HISS run on copper germanate (No. 14), (010)-oriented surface, 13.5 Å thick layer finished: calculated VBM–CBM gap = 4.06 eV [expt.: bulk CuGeO3 (Pmma): optical gap = 3.5 eV (roughly, at an unstated temperature, from the absorption edge)]
r2SCAN+D3(BJ) run on Ta₂NbMo₂S₁₀ (No. 8), 2D form, thickness of 2 layers finished: calculated VBM–CBM gap = 0.00 eV
GGA-PBEsol run on BaSrAl4S4Se4 (C222) finished: B_0 = 36 GPa
GGA-PBEsol run on ordered AlAs₀.₄Sb₀.₆ (No. 160), (112̄0)-oriented surface, 4.2 Å thick layer finished: surface energy γ = 0.54 J/m²
GGA-PBEsol run on SrLiBiTe₃ (No. 11) finished: V/N = 31.8 Å3/atom
PET-OMat-S (machine-learned potential) run on Ti5RhPd4 (P4/mmm), (110) surface, 8.0 Å film finished: surface energy γ = 1.73 J/m²
DFT-LDA run on CaCrF₅ (No. 15), O dopant on a F site (O_F) (site 2 of 3), substituted fraction x = 1/20 (remark: doubtful: it includes the strain energy of another functional's geometry) finished: substitutional energy = 1.86 eV
SOGGA11 run on TaCo₃ (No. 194), Ni dopant on a Co site (Ni_Co), substituted fraction x = 1/18 (remark: doubtful: the average over energy may be far from the value at the Fermi level itself, and can even change the other way) finished: near-Fermi-level density of states (DOS, window half-width ≈ 0.4 eV) = 1.075 states/eV per atom
r2SCAN+D3(BJ) run on LiGaSi₂O₆ (No. 15), Sb dopant on a Si site (Sb_Si), substituted fraction x = 1/8 finished: substitutional energy = 7.01 eV
r2SCAN meta-GGA run on Fe₂Sb₃ (No. 167), (101̄1)-oriented surface, 10.4 Å thick layer (remark: doubtful: it includes the strain energy of another functional's geometry) finished: surface energy γ = 0.87 J/m²
HISS+SOC run on Cs2SiH6 (Fm-3m), (110) surface, 8.9 Å film finished: calculated VBM–CBM gap = 3.63 eV
HISS run on La₂PdSb₂ (No. 186) (remark: doubtful) finished: near-Fermi-level density of states (DOS, window half-width ≈ 0.4 eV) = 0.126 states/eV per atom